DFT results

crystal	symmetry	system	expt.	theory	remark	result
orthorhombic F2 Ge1	Pnma, no. 62	uniaxially strained by +1.5% along [010]	-	rev-vdW-DF2	-	electron effective mass 1.02 electron masses
willemite-II Si3N4	I-43d, no. 220	-	-	PBEsol	-	energy relative to the Fd-3m structure 7.28 meV/atom
tetragonal Hf5 N6 Ti1	P4/mmm, no. 123	uniaxially strained by +1% along [100]	-	r2SCAN	-	density of states within about 0.4 eV of the Fermi level 0.326 states/eV per atom
tetragonal Si2 Sn1	I4/mmm, no. 139	(110) biaxial strain, ε = -0.75%	-	PBEsol	-	strain normal to the (110) plane 0.157 %
rhombohedral B2 Hg1 O6 Sr2	R-3m, no. 166	(0001) biaxial strain, ε = -3%	-	HSE06@PBE	-	calculated band gap 3.10 eV
Fe2CoPd	I4/mmm	-	-	PET-OMat-S (machine-learned potential)	without LO-TO splitting	highest zone-center phonon 249 cm⁻¹
rhombohedral Cl1 Hg2 P1	R3m, no. 160	-	-	PBEsol	-	density of states within about 0.2 eV of the Fermi level 0.157 states/eV per atom; mean Fermi velocity 3.208 10⁵ m/s
monoclinic Pt2 Sn1 Ta1 Te8	P2/m, no. 10	(001) biaxial strain, ε = -0.75%	-	rev-vdW-DF2	-	calculated band gap 0.00 eV
wurtzite BN	-	(0001) biaxial strain, ε = -0.75%	unstrained BN (hexagonal, P63/mmc): highest zone-centre phonon = 1370 cm⁻¹ (Lorentz oscillator parameters from literature infrared data)	PBE	without LO-TO splitting	highest zone-center phonon 1125 cm⁻¹
ZrSi3O8	P2/m	-	-	PBEsol	-	mean distance from the Zr site to its 6 nearest neighbours 2.052 Å
tetragonal F2 In2 O5 Pb3	I4/mmm, no. 139	-	-	HSE06	-	calculated smallest direct gap 3.193 eV
MoP2	C2/m	+2% uniaxial strain along [010], other dimensions held	-	MACE-MPA-0 (machine-learned potential)	-	energy relative to the unstrained cell 4.987 meV/atom; uniaxial stress, positive in tension 5.322 GPa
orthorhombic Ni1 Si1	Pmmn, no. 59	-	-	r²SCAN+rVV10	-	density of states within about 0.2 eV of the Fermi level 0.268 states/eV per atom; mean Fermi velocity 5.945 10⁵ m/s
SnSi11	P3m1	-	-	PBEsol	-	lowest optical phonon at the zone centre (negative if imaginary) 49.98 cm⁻¹
rhombohedral Ag1 Cl2 Na1	R3m, no. 160	-	-	WC	without LO-TO splitting	highest zone-center phonon 219 cm⁻¹
ZrNb3C4	R-3m	-	-	PBEsol	doubtful: it includes the strain energy of another functional's geometry	formation energy -0.72 eV per atom
Se2 V1	-	2D form	-	PBE	-	largest spin moment on one atom 0.873 μB
Mo3Fe3Al2	R-3m	-	-	MACE-MPA-0 (machine-learned potential)	-	shear modulus (Hill average) 46.03 GPa; Young's modulus (Hill average) 127.5 GPa; elastic constant C11 254.6 GPa; elastic constant C12 144.9 GPa; elastic constant C13 133.2 GPa; elastic constant C33 330.0 GPa
tetragonal Ca1 F2	P42/mnm, no. 136	-	-	r2SCAN	doubtful: it includes the strain energy of another functional's geometry	energy relative to the fluorite structure 82.83 meV/atom
Ga2Al4N3Sb3	P3m1	at 2 GPa	-	r²SCAN+rVV10	-	change in volume -2.719 %
InBPAs	Ima2	-	-	LAK	doubtful: it includes the strain energy of another functional's geometry	formation energy 0.07 eV per atom
hexagonal Cd1 Ni1	P-6m2, no. 187	-	-	PBEsol	-	density of states at the Fermi level 0.771 states/eV per atom
cubic Ag1 Li3	Fm-3m, no. 225	-	-	BLYP	-	density of states within about 0.2 eV of the Fermi level 0.373 states/eV per atom; mean Fermi velocity 7.589 10⁵ m/s
orthorhombic Ag1 Al1 Cu1 Pt1	Pmmm, no. 47	uniaxially strained by -1.6% along [010]	-	PBEsol	-	volume 14.2 Å³ per atom
trigonal Mn1 P2 V1	P-3m1, no. 164	-	-	PBE	-	magnetic moment 0.40 μB per atom
cubic Cr2 Ni1 O4	Fd-3m, no. 227	(001) biaxial strain, ε = +3%	unstrained Cr2 Ni1 O4 (spinel, Fd-3m): saturation moment per atom = 0.0457 μB	r2SCAN	-	magnetic moment 0.57 μB per atom
Al5P3As2	R3m	+4.5% biaxial strain in the (0001) plane, other dimensions held	-	PBEsol	-	electron effective mass 0.34 electron masses
hexagonal Co4 P1 Sn1	P-6m2, no. 187	under 16 GPa pressure	-	PBE	-	volume 11.3 Å³ per atom
orthorhombic Ge1 Si3 Ti4	Fmmm, no. 69	-	-	r2SCAN	-	longest distance from Ge to its first shell of neighbours 2.865 Å
trigonal Cd1 Mg1 S1 Se1	P3m1, no. 156	-	-	PBE	-	lattice constant a 4.209 Å; lattice constant c 13.70 Å; density 3.914 g/cm³; mean distance to the nearest neighbour 2.535 Å; shortest distance from Cd to its first shell of neighbours 2.569 Å; longest distance from Cd to its first shell of neighbours 2.672 Å
trigonal Mo3 N4 Zr1	P-3m1, no. 164	under +2.25% shear between [1-100] and [0001]	-	r2SCAN	-	mean distance to the nearest neighbour 2.167 Å; shortest distance from Mo to its first shell of neighbours 2.151 Å; longest distance from Mo to its first shell of neighbours 2.224 Å
cubic Nb3 Si1	Pm-3n, no. 223	at the lattice parameters of Mo3Si	unstrained Nb3 Si1 (A15, Pm-3n): Debye temperature = 310 K	PBE	-	Poisson's ratio (Hill average) 0.308; longitudinal speed of sound in a polycrystal 7.348 km/s; transverse speed of sound in a polycrystal 3.871 km/s; elastic Debye temperature 525.3 K